GGA-PBEsol gives In₄GaAl₂P₇ in R3m (under 1 GPa pressure) a volume per atom of 23 Å3/atom.

GGA-PBE gives Cu₃TeS₃Cl in R3m a volume per atom of 21 Å3/atom. In the lab, it shows a volume of 20.25 Å³/atom (diffraction).

GGA-PBEsol predicts that theta-CuGa₂ (under biaxial strain of +1.5% in the (001) plane) has a volume per atom of 15 Å3/atom. Measurements on unstrained CuGa2 (P4/mmm) find a volume of 15.59 Å³/atom (diffraction).

MACE-MPA-0 (machine-learned potential) predicts that Mn2PAs in Pmn21 (+1.5% biaxial strain in the (001) plane) has a volume per atom of 13 Å3/atom.

r²SCAN predicts that hexagonal close-packed manganese has a volume per atom of 10 Å3/atom. In the lab, Mn (I-43m) shows a volume of 12.20 Å³/atom (diffraction).

GGA-PBE predicts that CaMnAsBi in I4/mmm has a volume per atom of 25 Å3/atom.

CHGNet 0.3.0 (machine-learned potential) gives FeSn₂ (iron distannide) in Fmmm a volume per atom of 19 Å3/atom. In the lab, FeSn2 (I4/mcm) shows a volume of 18.97 Å³/atom (diffraction).

MACE-MPA-0+D3(BJ) (machine-learned potential) predicts that K₂SeBr₆ (potassium hexabromoselenate) in Fm3̄m (+1% strain applied along the [111] axis) has a volume per atom of 32 Å3/atom. In the lab, unstrained K2SeBr6 (Fm-3m) shows a volume of 30.91 Å³/atom (diffraction).

r²SCAN predicts that PdAu4Cu3Sn4 in C2/m (at 1.5 GPa) has a volume per atom of 18 Å3/atom.

revPBE+D3(BJ) gives MgLa₂BiO₆ in R3̄ (under 12 GPa pressure) a volume per atom of 13 Å3/atom.

GGA-PBEsol predicts that GeSiN₂O in P2₁ (under biaxial strain of +1.5% in the (010) plane) has a volume per atom of 13 Å3/atom.

r2SCAN+SOC gives YB₃O₆ (yttrium metaborate) in Ibam (under biaxial strain of +2.4% in the (100) plane) a volume per atom of 10 Å3/atom.

PET-MAD-S 1.6 (machine-learned potential) gives Ba2ZrTiO6 in P4mm (-1% uniaxial strain along [100]) a volume per atom of 14 Å3/atom.

PBE+D3(BJ) gives InVSe₄ in P2/m a volume per atom of 22 Å3/atom.

GGA-PBE gives cubic perovskite SnHfO₃ a volume per atom of 14 Å3/atom.

MACE-MPA-0 (machine-learned potential) predicts that SnSi₃O₈ in P3m1 has a volume per atom of 20 Å3/atom.

PET-OMat-S (machine-learned potential) gives Nb₄AsP₃ in C2 a volume per atom of 17 Å3/atom.

GGA-PBEsol predicts that LaRu₃Si₂ in P6/mmm (initial space group P63/m) has a volume per atom of 16 Å3/atom. As measured, LaRu3Si2 (P63/m) has a volume of 16.55 Å³/atom (diffraction).

GFN1-xTB (tight binding) predicts that rock-salt TiC in Fm-3m has a volume per atom of 10 Å3/atom. In the lab, TiC (Fm-3m) shows a volume of 10.13 Å³/atom (diffraction).

MS2 gives B2 thallium bromide a volume per atom of 31 Å3/atom. Experimentally, it has a volume of 31.52 Å³/atom (diffraction).

GGA-PBEsol predicts that delta-tantalum nitride in Fm3̄m has a volume per atom of 10 Å3/atom. In experiments on TaN (P6/mmm), the volume is 11.31 Å³/atom (diffraction).

GGA-PBEsol gives 27R-silicon carbide a volume per atom of 10 Å3/atom. Measurements on it find a volume of 10.34 Å³/atom (27-layer polytype, diffraction).

PW91 predicts that GeSn₅N₈ in F4̄3m has a volume per atom of 13 Å3/atom.

PBEsol+D3(BJ)-ATM predicts that Sr₂RuNbO₆ in I4/m (under biaxial strain of -1.5% in the (001) plane) has a volume per atom of 12 Å3/atom.